Compound & Space group & Case & Method & Remark & Result & observed \\
\hline
Al$_{12}$CdO$_{19}$ & P6$_3$/mmc & gap: HSE06, wavelength: 589, thickness: 500 & r2SCAN+rVV10 with independent particles and HSE06's gap, where absorption reaches 1 per μm & 0.64 eV above the gap & optical absorption edge taken at α = 1 μm⁻¹ 4.44 eV & - \\
ilmenite SnTiO$_3$ & - & - & r2SCAN+U+rVV10 & - & shear modulus G 30 GPa; Young's modulus (Y) 73 GPa & - \\
In$_2$Te$_2$Se & Cc & - & G0W0 with spin-orbit coupling & - & computed band gap 1.8 eV & - \\
monoclinic Fe$_2$S$_3$O$_{12}$ & - & - & r2SCAN+U & - & volume 12 Å³ per atom & volume 11.60 Å³/atom (diffraction) \\
Pb2HfZrO6 & Cm & - & DFT-HSE06 & - & computed smallest direct gap 3.69 eV & - \\
PtZnO$_3$ & R$\bar{3}$ & temperature: 300, mass of: Zn, mass: 195.1 & Boltzmann equation in the hybrid HSE06, with Zn's mass set to 195.1 & - & ⟨κ$_l$⟩ (300 K, BTE, HSE06, one element assigned a different mass) 7.87 W/m-K; phonon thermal conductivity κ$_{ph}$ in the best heat-conducting direction at room temperature from HSE06 Boltzmann transport, with the mass of one atomic species altered 9.34 W/m-K; phonon thermal conductivity κ$_{ph}$ in the lowest-κ direction at room temperature, from the Boltzmann equation with the HSE06 hybrid functional and a modified mass for one element 4.92 W/m-K; lattice thermal conductivity anisotropy ratio κ$_{max}$/κ$_{min}$ at room temperature (BTE, HSE06, one element's mass changed) 1.90; average κ$_L$ without isotope scattering at room temperature (HSE06 BTE, one element's mass modified) 8.05 W/m-K; HSE06-BTE average phonon linewidth normalized by frequency at room temperature with mass substitution on one element 1.11 % & - \\
Mg$_8$Sc$_3$ & R$\bar{3}$m & - & r2SCAN+rVV10, for the best-conducting or the mean polarisation & - & energy of the lowest-lying plasmon mode for the most conducting or the mean polarization 11.44 eV & - \\
Ni$_3$Ca$_2$O$_8$ & C2/m & - & DFT-HSE06 & - & computed band gap 2.5 eV & - \\
(001)-oriented Ag$_2$BaSiTe$_4$ surface & I222 & - & r2SCAN+rVV10 & perhaps lowered by a distortion & surface energy 0.4 J m-2 & - \\
ZnO & F$\bar{4}$3m & temperature: 300 & Boltzmann equation in PET-MAD, on a structure that the potential relaxed and DFT didn't & - & orientationally averaged κ$_{ph}$ at room temperature from the BTE with MLIP force constants 65.69 W/m-K; highest principal lattice thermal conductivity at room temperature from the Peierls–Boltzmann equation with a machine-learned force field 65.69 W/m-K; LTC in the most thermally resistive direction at room temperature from the phonon Boltzmann equation with MLIP force constants 65.69 W/m-K; MLIP-based Boltzmann-transport lattice thermal conductivity anisotropy (highest/lowest direction) at room temperature 1.00; mean phonon thermal conductivity κ$_{ph}$ at room temperature for isotopically pure material (Boltzmann transport, machine-learned force field) 74.08 W/m-K; mean ratio of phonon linewidth to phonon frequency at room temperature from the Boltzmann equation with MLIP force constants 0.62 % & ZnO (P63mc): thermal conductivity 60 W/(m K) (300 K) \\
monoclinic AlGaO$_3$ & C2/m & - & HSE06, of the electrons alone, at long wavelengths & - & birefringence 0.043; n 1.800 & - \\
(111)-oriented Ga$_4$Co$_5$Mn surface & P4/mmm & - & DFT-r2SCAN & - & surface energy 1.9 J m-2 & - \\
In$_5$MgS$_8$ & F$\bar{4}$3m & - & DFT-r2SCAN & - & density 4.37 g/cm³; energy relative to competing phases 39 meV per atom; cohesive energy per atom 3.53 eV per atom; DOS(E$_F$) 0.20 per eV per atom & - \\
In$_4$CdAs$_4$Se & R3m & - & r2SCAN+rVV10 & - & volume 28 Å³ per atom & - \\
ScCuSeS & P3m1 & - & DFT-r2SCAN & - & volume 20 Å³ per atom & - \\
Pt3Ge & I4/mcm & - & HSE06 with spin-orbit coupling & - & absolute energy offset of the nearest Weyl/Dirac point from the Fermi energy in HSE06 0.09 eV; momentum-space separation Δk of the Weyl nodes nearest the Fermi energy from HSE06 0.00 Å⁻¹; log₁₀(n$_e$/cm⁻³) at room temperature from HSE06 20.32; smallest band gap on a k-space sphere around the Weyl or Dirac node closest to the Fermi level (HSE06) 0.072 eV; distance between the Fermi level and the nearest Dirac point by HSE06 0.09 eV & - \\